{"compound": "LaPdAlGa", "space_group": "No. 38", "system": "1/1 superlattice", "method": "DFT-r2SCAN", "volume [Å³ per atom]": 21.6}
{"compound": "MoCr2", "space_group": "No. 227", "method": "DFT-r2SCAN", "volume [Å³ per atom]": 12.9}
{"compound": "In2Te", "space_group": "No. 12", "method": "PET-MAD-S 1.6 (machine-learned potential)", "remark": "doubtful", "volume [Å³ per atom]": 30.6}
{"compound": "Ca2Ni3CuSiGe", "space_group": "P3m1", "system": "1 + 1 superlattice", "method": "DFT-r2SCAN", "volume [Å³ per atom]": 17.3}
{"compound": "CsAlBiH", "space_group": "No. 156", "method": "HISS", "volume [Å³ per atom]": 30.0}
{"compound": "Pd3Al", "space_group": "No. 221", "method": "OFR2", "volume [Å³ per atom]": 14.3}
{"compound": "ε-iron carbide", "experimental value": "Fe3C (Pnma): volume = 9.67 Å³/atom (140 K, diffraction)", "method": "SevenNet-l3i5 (machine-learned potential)", "volume [Å³ per atom]": 10.1}
{"compound": "HoGa2", "space_group": "Fd-3m", "experimental value": "HoGa2 (P6/mmm): volume = 20.51 Å³/atom (diffraction)", "method": "MACE-MPA-0 (machine-learned potential)", "volume [Å³ per atom]": 19.5}
{"compound": "Ti6InSn", "space_group": "No. 25", "system": "1/1 superlattice", "method": "DFT-PBEsol", "volume [Å³ per atom]": 17.4}
{"compound": "Y2Ag2SiGe", "space_group": "No. 164", "system": "2/2 superlattice", "method": "DFT-HSE06", "volume [Å³ per atom]": 21.0}
{"compound": "TiNbC", "space_group": "P3m1", "system": "1 + 1 superlattice", "method": "DFT-r2SCAN", "volume [Å³ per atom]": 13.5}
{"compound": "Sr2OTe", "space_group": "No. 129", "method": "DFT-r2SCAN", "volume [Å³ per atom]": 27.4}
{"compound": "BaSr3In4As4", "space_group": "No. 107", "method": "DFT-r2SCAN", "volume [Å³ per atom]": 31.8}
{"compound": "Mo3MnSn2C2", "space_group": "P3m1", "method": "PET-OMat-S (machine-learned potential)", "volume [Å³ per atom]": 14.3}
{"compound": "cadmium metasilicate", "space_group": "No. 221", "experimental value": "CdSiO3 (P21/c): volume = 12.62 Å³/atom (293 K, diffraction)", "method": "AFQMC", "volume [Å³ per atom]": 9.1}
{"compound": "LiHg2InSe2S2", "space_group": "No. 5", "system": "1/1 superlattice", "method": "DFT-PBEsol", "volume [Å³ per atom]": 25.5}